Computed values

Q: What does r2SCAN+rVV10 give for MgIn2Te4 (R-3m)?
A: The atomic volume is 33.9 A^3/atom.

Q: What does DFT-r2SCAN give for rhombohedral CoReO4Br (R3m)?
A: The atomic volume is 20.6 A^3/atom.

Task: estimate the DFT-r2SCAN result for orthorhombic Y2AlGe2 (Immm).
Answer: atomic volume 21.4 A^3/atom

Task: estimate the HSEsol result for cubic Cs7TlI8 (Fm-3m) (spin-unpolarized).
Answer: atomic volume 54.4 A^3/atom

Q: What does r2SCAN+rVV10 give for rhombohedral YAuS2 (R-3m)?
A: The atomic volume is 20.7 A^3/atom.

Q: What does DFT-PBE give for Ca2NH (Fd-3m)?
A: The atomic volume is 16.1 A^3/atom.
Experiment gives Ca2NH (Fd-3m) a volume of 16.28 Å³/atom (293 K, diffraction).

Q: What does DFT-PBE give for MnCoP2 (Pmn21)?
A: The atomic volume is 11.4 A^3/atom.

Q: What does DFT-r2SCAN give for tetragonal ThIrPtSi2 (P4/nmm)?
A: The atomic volume is 17.7 A^3/atom.

Q: What does DFT-r2SCAN give for cubic RhCd (Pm-3m)?
A: The atomic volume is 16.3 A^3/atom.

Q: What does DFT-HSE06 give for CsTl2GaF6 (P-1)?
A: The atomic volume is 19.4 A^3/atom.

Task: estimate the r2SCAN+rVV10 result for tetragonal HgAuI3 (I-42d) (spin-unpolarized).
Answer: atomic volume 38.2 A^3/atom

Task: estimate the r2SCAN+rVV10 result for tetragonal Rb2PtI4 (P4/mmm).
Answer: atomic volume 43.9 A^3/atom